Simulation summary

We ran PBEsol on antifluorite Li2Te in Fm-3m (at 1.5 GPa) and found that its m_h* (harmonic average over directions) is 0.434 m₀.

When Fe3Co2Mn in P4/mmm, No. 123 ((001) in-plane biaxial strain of -3%) is calculated with MEAM (force field), the energy relative to the unstrained structure is 9.305 meV atom⁻¹ and the mean in-plane stress σ_∥ (positive = tensile) is -3.497 GPa.

When TaNb3N4 in P-6m2 (+1.5% uniaxial strain along [0001]) is calculated with PW91 (remark: doubtful), the density of electronic states g(E) within roughly 0.2 eV on either side of the Fermi level is 0.081 states/eV per atom.

When hexagonal gallium phosphide (under 2 GPa) is calculated with PET-MAD-S 1.6 (machine-learned potential), the average volume per atom is 19.8 A^3/atom. Measurements on GaP (F-43m) at ambient pressure find a volume of 20.24 Å³/atom (diffraction).

We ran r2SCAN on LaCu2Si2 in I4/mmm, No. 139 (+4.5% uniaxial strain parallel to [110]) and found that its a is 4.226 Å, its unit cell dimension c is 9.737 Å, its density is 6.162 g/cc, its mean NN distance is 2.577 Å, its minimum distance from La to its nearest neighbors is 3.154 Å and its longest La–neighbour distance in the first coordination sphere is 3.294 Å. In experiments on unstrained LaCu2Si2 (ThCr2Si2 type, I4/mmm), a = 4.152, c = 9.932 Å (powder, 300 K, X-ray diffraction).

We ran PBEsol on VW3CN3 in P3m1, No. 156 ([11-20]–[1-100] shear strain: +0.75%) and found that its density of electronic states g(E) within roughly 0.2 eV on either side of the Fermi level is 0.433 states/eV per atom, its energy relative to the unstrained structure is 0.439 meV atom⁻¹ and its shear component of the stress tensor is 1.867 GPa.

When LaGdCuO4 in I4mm (-1.5% biaxial strain in the (001) plane) is calculated with PBE (remark: doubtful), the density of electronic states g(E) within roughly 0.2 eV on either side of the Fermi level is 0.107 states/eV per atom and the degree of spin polarisation around E_F is 6.50 %.

We ran r2SCAN on LaScAl2O6 in P-3m1, No. 164 and found that its average volume per atom is 11.8 A^3/atom.

We ran PBEsol on In3GaTe4 in I422, No. 97 ((001) in-plane biaxial strain of +4.5%) (remark: doubtful: the gap is so narrow that the bands may be inverted) and found that its m_h* (harmonic average over directions) is 0.447 m₀.

We ran r2SCAN on RbKNb2O6 in P4/mmm, No. 123 (+1.6% uniaxial strain parallel to [001]) and found that its calculated min. direct gap is 1.927 eV.

When PbGe3 in P3m1, No. 156 is calculated with PBE, the average volume per atom is 28.3 A^3/atom.

We ran rev-vdW-DF2 on NbW2PdSi5 in Cm, No. 8 (with the lattice vectors of NbW2GeSi5) and found that its density of electronic states g(E) within roughly 0.2 eV on either side of the Fermi level is 0.474 states/eV per atom.

We ran SCAN on ZrTi3Se8 in C222, No. 21 and found that its calculated energy band gap is 0.00 eV.

When Al4HfTiO10 in Amm2, No. 38 is calculated with LDA (remark: doubtful: it includes the strain energy of another functional's geometry), the heat of formation is -3.42 eV/atom.

When Y2TiAlO6 in P4/mmm, No. 123 is calculated with HSEsol, the calculated energy band gap is 0.00 eV.

We ran LDA on Mn3PtRu2Sb3 in P3m1, No. 156 and found that its calculated energy band gap is 0.00 eV.

When Li2AgSbBr6 in Fm-3m, No. 225 is calculated with LAK, the m_h* (harmonic average over directions) is 0.324 m₀.

When Nb4AlC3 in P63/mmc (at 4 GPa) is calculated with PBEsol, the (V − V_0)/V_0 is -1.667 %.

When AlN (aluminum nitride) in P63/mmc, No. 194 (under 2 GPa) is calculated with WC, the calculated energy band gap is 1.73 eV. When AlN (wurtzite, P63mc) at ambient pressure is measured, the band gap is 6.2 eV (300 K, direct).

When Ti2ZrWSi4 in Pm is calculated with PBE, the average volume per atom is 15.3 A^3/atom.

When MgZnSSe in P3m1, No. 156 is calculated with PBE, the m_h* (harmonic average over directions) is 0.363 m₀.

We ran PBE on Ag2YAuCl6 in Fm-3m, No. 225 (remark: doubtful) and found that its density of electronic states g(E) within roughly 0.2 eV on either side of the Fermi level is 0.167 states/eV per atom.

We ran PBE on WGeSi in I4mm, No. 107 ((001) plane strained biaxially by +2%, remaining dimensions unchanged) and found that its mean NN distance is 2.653 Å, its minimum distance from Ge to its nearest neighbors is 2.639 Å and its longest Ge–neighbour distance in the first coordination sphere is 2.755 Å.

When Mn2CoNi in Pmmm, No. 47 is calculated with r2SCAN (remark: doubtful: it includes the strain energy of another functional's geometry), the heat of formation is -0.04 eV/atom.